First-principles data

- Cd2Zn4Se3Te3 (P3m1): HSE06 average volume per atom 27.9 Å³/atom
- TiRu2Si (Fm-3m), +1% uniaxial strain along [110]: r2SCAN average volume per atom 13.3 Å³/atom
- monoclinic Cd5SnS3TeSe2 (Cm, no. 8): PBEsol average volume per atom 22.4 Å³/atom
- CsBH2F2 (P-4m2), Pmm2 order with 67% unlike pairs: PBEsol average volume per atom 17.1 Å³/atom
- monoclinic Ru2CuAl6 intermetallic (C2/m, no. 12), [100] axis strained uniaxially by +2.4%: PBEsol average volume per atom 14.0 Å³/atom
- rhombohedral MgTe (magnesium telluride) (R3m, no. 160): HSE06 average volume per atom 33.8 Å³/atom; vs measured: MgTe (P63mc): volume 33.00 Å³/atom (diffraction)
- monoclinic Ti8CdCu3 intermetallic (C2/m, no. 12), [001] axis strained uniaxially by -1.2%: PET-OMAD-S (machine-learned potential) average volume per atom 15.6 Å³/atom
- cubic LiMnAu2 intermetallic (Fm-3m, no. 225), parallel spin configuration: LDA average volume per atom 14.4 Å³/atom
- cubic KMnCl3 (potassium manganese chloride) (Pm-3m, no. 221), under an applied pressure of 4 GPa: PET-OMat-S (machine-learned potential) average volume per atom 23.5 Å³/atom
- L21 Au2MnIn: SevenNet-l3i5 (machine-learned potential) average volume per atom 18.4 Å³/atom
- monoclinic PdAg intermetallic (P2_1/m, no. 11): PBEsol average volume per atom 15.6 Å³/atom
- tetragonal Mg2Zr2Mn intermetallic (I4/mmm, no. 139), [110] axis strained uniaxially by -1%: r2SCAN average volume per atom 20.3 Å³/atom
- Ga2Al3B3N8 (P-6m2): MACE-MPA-0+D3(BJ) (machine-learned potential) average volume per atom 11.7 Å³/atom
- ZrSi2 (Cmcm), +0.75% uniaxial strain along [100]: r2SCAN average volume per atom 16.8 Å³/atom; vs measured: unstrained ZrSi2 (Cmcm): volume 16.71 Å³/atom (diffraction)
- CsInZnSe2 (Cmme): r2SCAN+SOC average volume per atom 34.0 Å³/atom
- hexagonal AuCoO2 (gold cobalt oxide) (P6_3/mmc, no. 194), [0001] axis strained uniaxially by -0.75%: HSE06 average volume per atom 10.9 Å³/atom
- Au3Pd7 (C2/m): HSE06 average volume per atom 15.7 Å³/atom
- alpha-SeO2, under an applied pressure of 1.5 GPa: rev-vdW-DF2 average volume per atom 14.0 Å³/atom; vs measured: SeO2 (P42/mbc) at ambient pressure: volume 14.75 Å³/atom (286 K, diffraction)
- IrSb (P63/mmc): r2SCAN+SOC average volume per atom 19.6 Å³/atom
- Ni3In2Se2 (R-3m), +1% biaxial strain in the (0001) plane: MACE-MPA-0 (machine-learned potential) average volume per atom 17.9 Å³/atom
- cubic V3Fe intermetallic (Pm-3n, no. 223): PBEsol average volume per atom 12.1 Å³/atom
- tetragonal ordered Mo0.5W0.5Ir2Cd (P4/mmm, no. 123): PBEsol average volume per atom 15.5 Å³/atom
- rhombohedral Al3B4N6As (R3m, no. 160), +1.6% (0001) biaxial strain: PET-MAD-S 1.6 (machine-learned potential) average volume per atom 9.2 Å³/atom
- orthorhombic CrMn3Ni2 intermetallic (Amm2, no. 38), +2.4% (001) biaxial strain: PET-OMAD-S (machine-learned potential) average volume per atom 10.6 Å³/atom